Computed values

cubic silicon (Si) (Ia-3)
functional: PET-OMat-S (machine-learned potential)
V/N: 18.4 Å³ per atom
measured: volume = 18.26 Å³/atom (diffraction)

In2GaSe2S, isolated sheet, +1.5% uniaxial strain along a shortest lattice vector, other dimensions held
functional: DFT-PBEsol
EA: 4.54 eV

HfZr2Se6 (Immm)
functional: DFT-PBEsol
V/N: 22.5 Å³ per atom

cubic Mg4GeBr4 (P-43m)
functional: DFT (LDA)
lowest q = 0 optical phonon frequency ν_opt (minus sign if imaginary): -73.23 cm⁻¹

hexagonal yttrium monotelluride (YTe) (P-6m2), +0.75% biaxial strain in the (0001) plane
functional: MACE-MPA-0 (machine-learned potential)
lowest q = 0 optical phonon frequency ν_opt (minus sign if imaginary): 131.9 cm⁻¹

monoclinic ordered Mg0.4Zn0.6O (Cm), -0.5% biaxial strain in the (001) plane
functional: DFT (r2SCAN)
V/N: 11.8 Å³ per atom

cubic Ni2InSn intermetallic (Fm-3m), +2% biaxial strain in the (001) plane
functional: DFT-PBE
V/N: 16.1 Å³ per atom

monoclinic Mg3S2Se (Cm)
functional: MACE-MPA-0 (machine-learned potential)
formation energy: -1.36 eV atom⁻¹

Ca2ZnO3 (Immm)
functional: DFT (r2SCAN)
calculated band gap: 3.20 eV

cubic ordered Sn0.125Si0.375Ge0.5 (P-43m)
functional: DFT-PBEsol
unit-cell parameter a: 5.688 angstrom
crystal density: 4.453 g/cc
⟨dNN⟩: 2.447 angstrom
shortest Ge nearest-neighbour distance: 2.429 angstrom
longest center-to-vertex distance in the Ge coordination polyhedron: 2.573 angstrom

monoclinic CoNi3SiGe3 (Pm)
functional: DFT-PBE
formation energy: -0.28 eV atom⁻¹

γ-cesium tin tribromide
functional: DFT (r2SCAN)
calculated band gap: 2.80 eV

hexagonal niobium molybdenum nitride NbMoN2 (P-6)
functional: DFT-PBEsol
crystal density: 8.286 g/cc
⟨dNN⟩: 2.038 angstrom
unit-cell parameter a: 5.122 angstrom
unit cell dimension c: 5.737 angstrom

tetragonal Li4Cu2GeSb (P-4m2)
functional: PBE+D3(BJ)
density of states within about 0.2 eV of the Fermi energy: 0.216 states/eV per atom

AlN (F-43m)
functional: HSE06@PBE
calculated minimum direct energy gap: 5.346 eV
measured: AlN (F-43m): smallest direct gap = 5.93 eV (film, spectroscopic ellipsometry)

orthorhombic palladium nickel germanide PdNiGe2 (Pmn21), +2.25% biaxial strain in the (001) plane
functional: rev-vdW-DF2
density of states within about 0.2 eV of the Fermi energy: 0.305 states/eV per atom

Lu2Si2O7 (Fd-3m)
functional: hybrid DFT (HSE06)
calculated band gap: 7.02 eV
measured: Lu2Si2O7 (C2/m): optical gap = 7.15 eV (10 K, exciton peak in synchrotron VUV luminescence excitation)

B1 lithium chloride, +1.5% biaxial strain in the (110) plane
functional: DFT-PBEsol
V/N: 16.6 Å³ per atom
measured: unstrained LiCl (Fm-3m): volume = 17.00 Å³/atom (diffraction)

orthorhombic MnFePtNi5 intermetallic (Amm2)
functional: DFT-PBE
magnetization M: 1.25 μ_B/atom

Co6ZrSiGe5 (P6mm), -3% biaxial strain in the (0001) plane
functional: DFT-PBEsol
strain-induced change in total energy: 29.91 meV atom⁻¹
average in-plane stress (σxx + σyy)/2 (tensile > 0): -13.32 GPa

cubic Li2NaPb intermetallic (Fm-3m)
functional: DFT (LDA)
calculated band gap: 0.00 eV

orthorhombic magnesium zinc oxide MgZn2O3 (C222)
functional: SevenNet-0 (machine-learned potential)
V/N: 12.4 Å³ per atom

GaP (R-3m), +1.2% biaxial strain in the (0001) plane
functional: DFT-PBEsol
calculated minimum direct energy gap: 1.001 eV
measured: unstrained GaP (phase not stated): smallest direct gap = 2.76 eV (first direct optical transition)

NaCl-type indium(III) arsenide, +1.6% uniaxial strain along [110], other dimensions held
functional: PET-MAD-S 1.6 (machine-learned potential)
strain-induced change in total energy: 1.710 meV atom⁻¹
uniaxial stress σ (positive in tension): 1.507 GPa